Computed values

Task: estimate the DFT (r2SCAN) result for Ba4Ir2O9 in P-3m1.
Answer: average volume per atom 15.9 Å3/atom

Task: estimate the DFT (r2SCAN) result for RuSbS in P21/c.
Answer: average volume per atom 18.5 Å3/atom

Task: estimate the DFT (r2SCAN) result for scandium platinum germanide (ScPtGe) in Pnma.
Answer: average volume per atom 17.4 Å3/atom

Q: What does r2SCAN+U give for cadmium vanadium oxide (CdV₄O₁₀) in P1̄?
A: The average volume per atom is 12.4 Å3/atom.

Task: estimate the r2SCAN+rVV10 result for TaRu₄Ga₃ intermetallic in I4/mmm.
Answer: average volume per atom 13.9 Å3/atom

Q: What does r2SCAN+rVV10 give for barium neodymium scandium oxide (BaNd₂Sc₂O₇) in P4₂/mnm?
A: The average volume per atom is 14.1 Å3/atom.

In the lab, LaPd5 (P6/mmm) shows a volume of 17.97 Å³/atom (diffraction).
Task: estimate the DFT (r2SCAN) result for LaPd₅ intermetallic in P6/mmm.
Answer: average volume per atom 18.4 Å3/atom

Task: estimate the DFT (r2SCAN) result for spinel zinc orthostannate.
Answer: average volume per atom 11.5 Å3/atom

Task: estimate the DFT (r2SCAN) result for PdBe8Sn3Si4As16 in I-4.
Answer: average volume per atom 20.2 Å3/atom

Task: estimate the r2SCAN+rVV10 result for HgSe₂Te in C2/m.
Answer: average volume per atom 27.4 Å3/atom

Task: estimate the hybrid DFT (HSE06) result for Ca₇CdGe₁₆O₄₀ in P1.
Answer: average volume per atom 11.4 Å3/atom

Task: estimate the r2SCAN+rVV10 result for cesium bismuthide (Cs₃Bi) in Fm3̄m.
Answer: average volume per atom 49.1 Å3/atom

Task: estimate the DFT (r2SCAN) result for magnesium zinc sulfide (Mg₂ZnS₃) in Cmc2₁.
Answer: average volume per atom 21.6 Å3/atom

When CeScSi (I4/mmm) is measured, the volume is 24.26 Å³/atom (diffraction).
Q: What does r2SCAN+rVV10 give for CeScSi in I4/mmm?
A: The average volume per atom is 24.4 Å3/atom.

Q: What does r2SCAN+rVV10 give for CsK₃ intermetallic in P6₃/mmc?
A: The average volume per atom is 85.3 Å3/atom.

Q: What does DFT (r2SCAN) give for Mn₁₅Ni₁₆Sn intermetallic in Fm3̄m?
A: The average volume per atom is 12.6 Å3/atom.